First-principles data

GGA-PBE gives the (112̄0) facet of ordered CdS₀.₅Se₀.₅ [R3m, rhombohedral] (4.3 Å thick) a calculated VBM–CBM gap of 2.0 eV. RPBE predicts that the (0 1 0) facet of ordered Hf₀.₅Ti₀.₅O₂ [P2₁2₁2, orthorhombic] (7.6 Å thick) has a calculated VBM–CBM gap of 2.6 eV. When Hf0.5Ti0.5O2 (orthorhombic, Pbcn) is measured, the optical gap is 3.42 eV (film, annealed, indirect allowed transition, XPS Hf:Ti 0.38:0.62, optical absorption). r²SCAN gives the (0 1 0) facet of Pt₂AgCu₄Al₃ [Cm, monoclinic] (4.2 Å thick) a calculated VBM–CBM gap of 0.0 eV. optB88-vdW predicts that a thin film exposing the (001) face of AuSn₄ (approximately 10 Å thick) has a calculated VBM–CBM gap of 0.0 eV. optB88-vdW predicts that ZrPtGe₂ [Pmn2₁, orthorhombic] has a calculated VBM–CBM gap of 0.0 eV. HSE predicts that a sheet of ScSb3STe5 (remark: doubtful: the step to a band edge, which was taken from another method's bands, may not hold here) has a calculated VBM–CBM gap of 1.1 eV. r2SCAN+rVV10 predicts that a nanosheet of W₄S₃O₅ [Cm, monoclinic] (number of layers: 1) has a calculated VBM–CBM gap of 1.5 eV. GGA-PBE predicts that cubic SnO₂ [Pa3̄, cubic] has a calculated VBM–CBM gap of 0.6 eV. When SnO2 (rutile, P42/mnm) is measured, the band gap is 3.8 eV (powder, UV-vis-NIR diffuse reflectance). HSE06@PBE predicts that the (11-20) surface of Cd2ZnSTe2 [P3m1] (6.5 Å film) has a calculated VBM–CBM gap of 2.4 eV. r2SCAN+D3(BJ) gives a sheet of ZrSe3 [P21/m] (1 layer) a calculated VBM–CBM gap of 0.9 eV. In experiments on bulk ZrSe3 (ZrSe3 type, P21/m), the optical gap is 1.25 eV. HSE06@PBE predicts that TlSrI3 [Cmcm] has a calculated VBM–CBM gap of 4.1 eV. GGA-PBE predicts that GeSi5N8 [Pm] has a calculated VBM–CBM gap of 3.9 eV.